Calculated properties

We ran DFT (r2SCAN) on MgHgZn2Se4 (P3m1) (remark: without LO-TO splitting) and found that its maximum zone-center phonon frequency (no LO-TO splitting) is 308 1/cm.
When HfZr2GeO8 (P-42m) is calculated with DFT (r2SCAN) (remark: without LO-TO splitting), the maximum zone-center phonon frequency (no LO-TO splitting) is 757 1/cm.
We ran BEEF-vdW on GaBa (#166) and found that its atomic volume is 40.2 Å³ per atom.
When SnZrHfSe6 (#146) is calculated with r²SCAN+rVV10, the length of lattice vector a is 6.578 Å, the cell length c is 18.76 Å, the density is 6.108 g/cm3 and the mean NN distance is 2.685 Å.
We ran PET-OMat-S (machine-learned potential) on Cu2YMgSi2 (#164) and found that its bulk modulus B0 is 91 GPa.
When Ga7As2Sb5 (#160) is calculated with PET-OMAD-S+D3(BJ) (machine-learned potential) (remark: without LO-TO splitting), the maximum zone-center phonon frequency (no LO-TO splitting) is 256 1/cm.
We ran LDA (VWN) on ordered Ba0.5Sr0.5InO3 (#225) (remark: doubtful: it includes the strain energy of another functional's geometry) and found that its BaInO3–SrInO3 mixing energy (Pm-3m endmembers as reference) is 3.063 meV/atom.
We ran r²SCAN+D4 on lithium selenogallate (#122) and found that its atomic volume is 23.0 Å³ per atom. Experiment gives LiGaSe2 (Pna21) a volume of 22.98 Å³/atom (diffraction).
When Ga5PAs3Sb (R3m) (+2.25% uniaxial strain along [11-20]) is calculated with GFN1-xTB (tight binding), the atomic volume is 24.9 Å³ per atom.
We ran DFT (PBEsol) on CdLi2SiSe2STe (#8) and found that its formation energy is -0.76 eV atom⁻¹.
When CuAu (P-3m1) is calculated with DFT (PBEsol), the atomic volume is 14.6 Å³ per atom. Measurements on CuAu (P4/mmm) find a volume of 14.39 Å³/atom (diffraction).
When MoNbS3Se (#156) (-1.5% uniaxial strain along [11-20]) is calculated with HSE06+D3(BJ), the average DOS within approximately ±0.2 eV of the Fermi level is 0.350 states/eV per atom, the energy difference ΔE with respect to the unstrained lattice is 2.683 meV/atom and the uniaxial normal stress (compression negative) is -3.330 GPa.
We ran HSE06+BSE on molybdic oxide (#173) (+2.4% biaxial strain in the (10-10) plane) and found that its Eb (lowest direct exciton) is 0.692 eV, its lowest bright exciton energy is 3.344 eV and its n at 589 nm including e–h interaction is 2.556. Experimentally, unstrained MoO3 (Pnma) has a refractive index of 2.3.
When LaY3PSbBi2 (#6) is calculated with hybrid DFT (HSE06), the theoretical energy gap is 0.00 eV.
When Ti2ZnPb (P4/mmm) (on the lattice of Ti2ZnGa) is calculated with HSEsol, the lowest zone-centre optic mode frequency (negative when imaginary) is 168.5 1/cm.
We ran optPBE-vdW on GaAg2SrSi (#5) and found that its average DOS within approximately ±0.4 eV of the Fermi level is 0.405 states/eV per atom.